First-principles data

Within r2SCAN+rVV10, Nb3YS6 [P6322] is found to have a shear modulus μ of 59 GPa and a Young's modulus (Y) of 145 GPa. CaV2O6 [P2/c] was studied in r2SCAN+U, where its formation energy equals -2.65 eV/atom. Experimentally, CaV2O6 (C2/m) has a formation enthalpy of -2.682 eV/atom (298 K, Kubaschewski's thermochemical tables). Within r2SCAN+U, CrRhF6 [R32] is found to have a density of 4.80 g cm⁻³ and a decomposition energy (negative if stable) of 9 meV/atom. CsBiC2O6 [C2/c] was studied in rev-vdW-DF2, where its density equals 4.92 g cm⁻³ and its decomposition energy (negative if stable) equals 16 meV/atom. Cu3Ge [Fm-3m] was studied in r2SCAN meta-GGA, where its formation energy equals 0.07 eV/atom. Within r2SCAN, for the best-conducting or the mean polarisation, Bi2BaKO6 [Fm-3m] is found to have a ħω at interband Im ε = 1 (best-conducting or mean polarization) of 2.04 eV and a lowest plasmon energy ħω_p (highest-conductivity or averaged polarization) of 1.68 eV. CaAs2O6 [P63/mcm] was studied in DD-r2SCANH with spin-orbit coupling, where its calculated energy gap equals 7.28 eV. BeCoFeV [F-43m] was studied in r2SCAN meta-GGA, where its density equals 7.23 g cm⁻³, its decomposition energy (negative if stable) equals 41 meV/atom and its energy of cohesion equals 4.65 eV/atom. Within r2SCAN's bands fitted to HSE06's (with spin-orbit coupling), CdI2-type nickel dioxide (temperature: 600, bands: hse06, carriers: electrons, doping: 19) is found to have a HSE06+SOC band gap of the bands used of 2.68 eV. Within r2SCAN meta-GGA, TaHfC2 [R-3m] is found to have a volume per atom of 11.7 Å^3/atom. BeNiY2Si2 [Pmm2] (spin-orbit: if heavy) was studied in isotropic Eliashberg theory in r2SCAN, where its Tc from the isotropic Eliashberg equations using r2SCAN with any SOC correction applied equals 0.0 K. Within Boltzmann equation in r2SCAN+U, Mn3Ni2Mg3O8 [R-3m] (temperature: 300) is found to have a mean fractional linewidth ⟨Γ/ω⟩ at T = 300 K from the r2SCAN+U phonon Boltzmann equation of 2.08 % and a proportion of κ_lat due to intermode phonon tunnelling at 300 K (Boltzmann transport, r²SCAN+U) of 6.41 %.